compound; space group; experiment; functional; result
Sn₃Pt₄YBa₂; P-4m2; -; DFT (r2SCAN); "volume-specific absorption cross-section σ_abs/V of a small sphere in H₂O (400–700 nm) 22 μm²/μm³; volume-specific absorption cross-section σ_abs/V of a small sphere in H₂O (700–1350 nm) 7.3 μm²/μm³"
RbBa(BF4)F2; P1; -; DFT (r2SCAN); "ΔE_hull 66 meV per atom; atomization energy per atom 5.08 eV/atom; ρ_calc 3.97 g/cm3"
K₂W₃O₁₂Te; P2₁/c; volume 15.08 Å³/atom (diffraction); DFT (r2SCAN); atomic volume 15.1 Å^3/atom
InBa₂O₃I; P4/nmm; -; r²SCAN+rVV10; mh (∥ ab) 1.1 mₑ